First-principles data

Crystal	Space group	System	Theory	Remark	Result	lab value
LaLu3B	Pm-3m	-	MACE-MPA-0 (machine-learned potential)	-	bulk modulus K 41 GPa	-
rutile SnO2	-	-	DFT-PBEsol	-	volume per atom 12.2 Å³/atom	volume = 11.92 Å³/atom (diffraction)
Ge2HfSiN4O2	P1	ε_[010] = +1%, uniaxial	PET-OMAD-S (machine-learned potential)	-	volume per atom 14.8 Å³/atom	-
K6ZnTe4	P63mc	+2% biaxial strain in the (0001) plane	HSE06@PBE	-	calculated band-gap energy 2.16 eV	-
MoWS3Se	P3m1	+2% (0001) biaxial strain	PBE+D3(BJ)	-	directionally averaged hole effective mass (harmonic mean) 0.640 m0; E(ε) − E(0) 11.40 meV per atom; mean in-plane stress (negative in compression) 5.146 GPa	-
V3TiO8	P2/m	-0.5% (001) biaxial strain	DFT-PBEsol	-	volume per atom 9.8 Å³/atom	-
K2S	Pnma	-	DFT-PBEsol	-	mass per unit volume 2.041 g/cm^3; mean NN distance 3.119 Å; a-axis lattice constant 7.889 Å; lattice parameter b 4.823 Å; length of lattice vector c 9.429 Å; mean radius of the first coordination shell around the potassium site 3.167 Å	K2S (Fm-3m): density = 1805 kg/m³ (287 K)
WMoSe4	P-6m2	-1% biaxial strain in the (0001) plane	DFT (LDA)	-	volume per atom 19.1 Å³/atom	-
NiAs-type MoN	P63/mmc	-4.5% [1-100] uniaxial strain, lateral dimensions fixed	DFT-PBE	-	mean density of states in a window of roughly ±0.2 eV centred on EF 0.480 states/eV per atom; Fermi velocity averaged over the Fermi surface 6.823 10⁵ m/s; E(ε) − E(0) 39.77 meV per atom; uniaxial stress σ (positive in tension) -29.47 GPa	-
AlIn2Sb3	P3m1	-	DFT-PBEsol	-	a-axis lattice constant 4.529 Å; length of lattice vector c 11.07 Å; mass per unit volume 5.254 g/cm^3; mean NN distance 2.741 Å	-
SnSe2	-	sheet, +1% biaxial strain in its plane	PBEsol+D3(BJ)	-	calculated direct gap Eg,dir 1.045 eV	-
B8N6PAs	Pmm2	at 1.5 GPa	PBE+D3(BJ)	doubtful: the gap is so narrow that the bands may be crossed or inverted	calculated direct gap Eg,dir 0.274 eV	-
W4S5Te3	Pm	-	SevenNet-0+D3(BJ) (machine-learned potential)	without LO-TO splitting	ω_max(Γ) 400 cm^-1	-
ZrSiCSn	P3m1	cell parameters taken from GeSiCSn	DFT-PBEsol	-	mean NN distance 2.155 Å; mean radius of the first coordination shell around the zirconium site 2.530 Å	-
Al4SbPAs2	Pm	ε_[001] = +0.75%, uniaxial	DFT-PBEsol	-	d_max from As to its first coordination shell 2.515 Å	-
Rh3Hf	Pm-3m	-3.6% (001) biaxial strain	DFT-r2SCAN	-	mass per unit volume 13.97 g/cm^3; mean NN distance 2.669 Å; d_min(Hf–first shell) 2.669 Å; d_max from Hf to its first coordination shell 2.774 Å; relative change in the (001) interplanar spacing 3.828 %	-
SnAg2Li	P4/mmm	-	DFT-r2SCAN	-	mass per unit volume 7.804 g/cm^3; mean NN distance 2.937 Å	-
VNb3O8	Cmmm	-3% [010] uniaxial strain, lateral dimensions fixed	DFT-r2SCAN	not the ground state	net magnetization 0.33 μ_B/atom	-
PtCu2Al3	Fmm2	-	DFT (LDA)	-	mean density of states in a window of roughly ±0.2 eV centred on EF 0.355 states/eV per atom	-
ScFe4Al4Sn4	Fmm2	-	DFT-PBE	-	calculated Eg sampled on the k-grid (possibly larger than the full-zone gap, set to 0 when less than 0.1 eV) 0.00 eV	-
NiPtCoFe	Pmmm	-	EAM (force field)	without LO-TO splitting	ω_max(Γ) 278 cm^-1	-
PdHfSe4	P2/m	+3% (100) biaxial strain	rev-vdW-DF2	-	d_max from Hf to its first coordination shell 2.698 Å; relative change in the (100) interplanar spacing -3.418 %	-
SiGe	P-6m2	-	Tersoff (force field)	-	bulk modulus K 86 GPa	-
AlInSb2	R3m	cell parameters taken from GaAlSb2	DFT-PBE	-	c33 107.9 GPa; c44 20.60 GPa; ν_VRH 0.338; polycrystalline longitudinal sound velocity 4.269 km/s; speed of sound (shear waves, polycrystal) 2.114 km/s; ΘD (elastic) 227.0 K	-